DFT results

BiCd2O2(PO4) (space group Pna21) by a hybrid's calculation of manganese's light (HSE06 ΔSCF on r²SCAN+U's structure, scaled to measurement) → energy of Mn²⁺'s emission 1.70 eV